ilmenite-type calcium stannate, scandium-on-tin substitution, 12.5% Sc doping | SCAN+rVV10 | net μ_spin per cell 1 μB | largest local spin magnetic moment μ_spin 0.141 μB
(010)-oriented PtNbSi surface [Pnma, No. 62], d_slab = 5.7 Å | r²SCAN+SOC | mean density of states in a window of roughly ±0.2 eV centred on EF 0.763 states/eV per atom
InAg [P6/mmm, No. 191], neutral silver-on-indium antisite (site 1 of 2), 36-site supercell, μ_In at the In-rich limit | TM (remark: doubtful: it includes the strain energy of another functional's geometry) | energy of formation 0.51 eV
(11-20)-oriented Al2CuNi surface [R3m, No. 160], d_slab = 6.8 Å | PBEsol | mean density of states in a window of roughly ±0.2 eV centred on EF 0.679 states/eV per atom
PdCoP [P4/nmm, No. 129] | PBEsol | mean density of states in a window of roughly ±0.4 eV centred on EF 0.289 states/eV per atom
In3Hf10Sb3 [P-62m, No. 189], zinc-on-indium substitution, 1 in every 6 substituted | r2SCAN | substitution energy 0.00 eV
Al5AuRu4 [P4/mmm, No. 123] | r²SCAN+rVV10 (remark: doubtful: it includes the strain energy of another functional's geometry) | E_form -0.69 eV/atom
Nb2Hf3C3N2, film with its surfaces parallel to the (110) planes, thickness ≈ 9 Å, indices referred to the ordered cell, Si substituted for the outermost C | PBEsol | nearest-neighbor distance averaged over all atoms 2.220 Å | thickness d from the bottommost to the topmost atom 9.235 Å | distance from a substituent to the closest unsubstituted atom of the slab 2.535 Å
Sn4MoNb [I4/mcm, No. 140] | SG4 | mean density of states in a window of roughly ±0.4 eV centred on EF 0.596 states/eV per atom
bismuth antimonate (BiSbO4) [I41/a, No. 88] | HSEsol+SOC | harmonic average of the effective mass of holes over crystal directions 1.357 m0 | largest normal-mode wavenumber at the simulation cell's Brillouin-zone center 743.2 1/cm
cubic perovskite strontium ferrate(IV) [Pm-3m, No. 221] | r²SCAN+rVV10 | magnetization M 0.78 Bohr magnetons per atom [expt.: saturation moment per atom 0.7 μB (in a saturating field, 4 K, pulsed-field magnetization along [111])]
MnP-type platinum silicide, tungsten-on-platinum substitution, 1 in every 16 substituted | r2SCAN | length of lattice vector a 5.603 Å | lattice constant b 3.567 Å | length of lattice vector c 6.028 Å | average bond length at the dopant site (10 nearest neighbors) 2.679 Å | ΔV/V (per-atom volumes) -0.125 %
V4W5 [C2/m], (010) surface, 6.5 Å film | r²SCAN+SOC (remark: doubtful: it includes the strain energy of another functional's geometry) | surface energy 3.34 J/m²
IrBaCsH6 [F-43m, No. 216] | vdW-DF3-opt1 | CBM effective mass 1.16 m0
CrV2Ti2C5 [R3m, No. 160] | PBEsol | length of lattice vector a 2.946 Å | length of lattice vector c 36.07 Å
C14 Laves phase Ag2K | PET-MAD-S 1.6 (machine-learned potential) | atomic volume 24.1 A^3/atom
PdPtTe3Se, neutral tellurium vacancy (site 1 of 3) in a sheet, cell size N_atoms = 24 | BEEF-vdW | mean density of states in a window of roughly ±0.4 eV centred on EF 0.499 states/eV per atom
(110)-oriented Zn2AgPd surface [P4/mmm, No. 123], d_slab = 8.0 Å | vdW-DF2 (remark: doubtful: it includes the strain energy of another functional's geometry) | surface energy 0.79 J/m²
Al2AuTi [P4/mmm, No. 123] | PBEsol | mean density of states in a window of roughly ±0.4 eV centred on EF 0.477 states/eV per atom | VRH shear modulus G 72.64 GPa | Young's modulus (Voigt–Reuss–Hill average) 185.0 GPa | C11 222.5 GPa | C12 100.4 GPa | C13 94.01 GPa
hafnium germanate (HfGeO4) [C2/c, No. 15], neutral oxygen vacancy, 24-atom host supercell, chemical potentials taken from the elemental phases | optB86b-vdW (remark: doubtful: it includes the strain energy of another functional's geometry) | energy of formation 4.04 eV
sodium hexafluoroiridate(IV) (Na2IrF6) [P-31m, No. 162], neutral fluorine vacancy, 27-atom host supercell, chemical potentials taken from the elemental phases | PBEsol | energy of formation 4.12 eV
AgCu2Ti3S8 [R-3m, No. 166] | PET-MAD-S 1.6 (machine-learned potential) | bulk modulus B 88 GPa
CuFe2Ti2Zr [I4mm, No. 107] | PET-OMat-S (machine-learned potential) | transverse wave speed cT in a polycrystalline solid 2.682 km s⁻¹ | θD from the mean sound velocity 368.0 K
GaEuGe [P63/mmc, No. 194], neutral gallium vacancy, cell size N_atoms = 36 | PBEsol | mean radial displacement of the defect's first coordination shell (positive outward) -0.096 Å | maximum displacement of a host atom from its unrelaxed position 0.181 Å